With AM05, we obtain for hexagonal Ni2W [P6/mmm, hexagonal] a DOS near E_F (about ±0.4 eV) of 1.041 states/eV per atom.

With DFT-HSE06, we obtain for the (010) surface of LiCN [Pnma] (9.1 Å film) an E_vac − E_CBM of 1.3 eV.

With DFT-HSE06, we obtain for Pd2Si [P-62m] a volume of 14 A^3/atom. Experiment gives it a volume of 13.94 Å³/atom (diffraction).

With DFT-r2SCAN, we obtain for Cu replacing Ni (Cu_Ni) (next to 5 Co, 4 Ni and 3 Pd) in monoclinic Ni3Pd3Co4 [Cm, monoclinic] (substitution level 1/9) an energy of substitution of 0.1 eV.